| compound | space group | method | atomic volume [Å³ per atom] | observed |
|---|---|---|---|---|
| palladium | Cmcm | MACE-MPA-0 (machine-learned potential) | 15.6 | Pd (Fm-3m): volume 14.71 Å³/atom (diffraction) |
| diamond-cubic Ge | Fd-3m | DFT-PBE | 24.7 | volume 22.64 Å³/atom (298 K, diffraction) |
| Ag2TaSbO6 | R-3 | DFT-PBE | 12.3 | - |
| chalcopyrite magnesium silicon arsenide | - | DFT-PBEsol | 23.3 | - |
| disilicon dinitride oxide | Cmc2<sub>1</sub> | PET-OMat-S+D3(BJ) (machine-learned potential) | 11.9 | volume 11.82 Å³/atom (diffraction) |
| lead selenite | P2<sub>1</sub>/m | vdW-DF2 | 18.0 | volume 15.93 Å³/atom (diffraction) |
| tungsten molybdenum sulfide WMoS<sub>4</sub> | Pmmn | SevenNet-l3i5+D3(BJ) (machine-learned potential) | 17.4 | - |
| ZnCdGe<sub>2</sub>O<sub>6</sub> | R3 | DFT-PBEsol | 10.7 | - |